DFT results

Measurements on GaTaO4 (P2/c) find a band gap of 4.61 eV (powder, diffuse reflectance). Within r2SCAN+rVV10, wolframite-type gallium orthotantalate (space group P2/c, #13) is found to have a theoretical largest spacing between adjacent energy levels near the Fermi level of 4.082 eV and a theoretical electronic gap between occupied and empty levels of 4.082 eV.
Experiment gives undoped CdS (wurtzite, P63mc) a band gap of 2.45 eV. Within DFT-HSE06, a Mo-for-Cd substitution (Mo_Cd) in greenockite (cadmium(II) sulfide) (1 out of 18) (remark: doubtful) is found to have a theoretical largest spacing between adjacent energy levels near the Fermi level of 1.247 eV, a cell spin magnetic moment of 2 Bohr magnetons and a maximum local spin moment of 2.257 Bohr magnetons.
Rb2LiAlH6 (space group Fm-3m, #225) was studied in B1WC, where its theoretical largest spacing between adjacent energy levels near the Fermi level equals 3.216 eV and its theoretical electronic gap between occupied and empty levels equals 3.216 eV.
Within DFT-HSE06, a S-for-Se substitution (S_Se) in CdInGaSe2Te2 (space group C2, #5) (1 out of 10) is found to have a theoretical largest spacing between adjacent energy levels near the Fermi level of 1.823 eV and a theoretical electronic gap between occupied and empty levels of 1.823 eV.
As measured, ZnSe (P63mc) has a band gap of 2.87 eV (at 15 K, by transmission spectroscopy, on a single crystal). A Sc-for-Zn substitution (Sc_Zn) in wurtzite zinc(II) selenide (space group P6_3mc, #186) (1 out of 24) was studied in DFT-HSE06 (remark: doubtful: the moment doesn't fit the electron count, so bands are partly filled on this k-mesh), where its theoretical largest spacing between adjacent energy levels near the Fermi level equals 2.488 eV, its theoretical electronic gap between occupied and empty levels equals 0.000 eV, its cell spin magnetic moment equals 0.750 Bohr magnetons and its maximum local spin moment equals 0.548 Bohr magnetons.
As measured, KThCuS3 (Cmcm) has an optical gap of 2.95 eV (at an unstated temperature, by optical spectroscopy). Within DFT-HSE06, KThCuS3 (space group Cmcm, #63) is found to have a theoretical largest spacing between adjacent energy levels near the Fermi level of 2.948 eV and a theoretical electronic gap between occupied and empty levels of 2.948 eV.
Within r2SCAN+rVV10, a neutral Cs interstitial (Cs_i) in Cs2PoBr6 (space group Fm-3m, #225) (36-atom simulation cell) is found to have a theoretical largest spacing between adjacent energy levels near the Fermi level of 2.417 eV and a theoretical electronic gap between occupied and empty levels of 0.000 eV.
Within HSE06+D3(BJ), a neutral missing In atom (v_In) (site 5 of 6) in In3GaSe2S2 (space group P3m1, #156) (48-atom simulation cell) (remark: doubtful) is found to have a theoretical largest spacing between adjacent energy levels near the Fermi level of 0.987 eV, a cell spin magnetic moment of 0.500 Bohr magnetons and a maximum local spin moment of 0.054 Bohr magnetons.
In the lab, undoped GaSe (R3m) shows a band gap of 2.0 eV. Within r2SCANh, a rhenium-on-selenium substitution (site 2 of 2) in 3R-gallium selenide (1 in 14) is found to have a theoretical largest spacing between adjacent energy levels near the Fermi level of 1.255 eV, a theoretical electronic gap between occupied and empty levels of 1.255 eV and a cell spin magnetic moment of 3 Bohr magnetons.
Within DFT-HSE06, neutral Se on the Mo site (Se_Mo) (site 1 of 3) in WMo3S4Se4 (space group Pmm2, #25) (24-atom simulation cell) is found to have a theoretical largest spacing between adjacent energy levels near the Fermi level of 0.489 eV and a theoretical electronic gap between occupied and empty levels of 0.266 eV.
When undoped CsAuI4O12 (C2) is measured, the band gap is 2.6 eV. Within B3LYP, a neutral O vacancy (site 4 of 6) in CsAuI4O12 (space group C2) (36-atom cell) is found to have a theoretical largest spacing between adjacent energy levels near the Fermi level of 2.587 eV and a theoretical electronic gap between occupied and empty levels of 2.587 eV.
La2PbSnO6 (space group R3, #146) was studied in DFT (LDA), where its theoretical largest spacing between adjacent energy levels near the Fermi level equals 2.703 eV and its theoretical electronic gap between occupied and empty levels equals 2.703 eV.
Within DFT-HSE06, Cd2HgSeTe2 (space group P3m1, #156) is found to have a theoretical largest spacing between adjacent energy levels near the Fermi level of 0.381 eV and a theoretical electronic gap between occupied and empty levels of 0.381 eV.
Ba3SrNb2O9 (space group P-3m1, #164) was studied in HISS, where its theoretical largest spacing between adjacent energy levels near the Fermi level equals 5.333 eV and its theoretical electronic gap between occupied and empty levels equals 5.333 eV.
A neutral Ba interstitial in Ba2ZnN2 (space group I4/mmm) (25-atom cell) was studied in DFT-r2SCAN, where its theoretical largest spacing between adjacent energy levels near the Fermi level equals 0.547 eV and its theoretical electronic gap between occupied and empty levels equals 0.000 eV.
Neutral Se on the S site (Se_S) (site 1 of 4) in Cd3Zn5S4Se4 (space group P3m1, #156) (48-atom simulation cell) was studied in DFT-HSE06, where its theoretical largest spacing between adjacent energy levels near the Fermi level equals 1.788 eV and its theoretical electronic gap between occupied and empty levels equals 1.788 eV.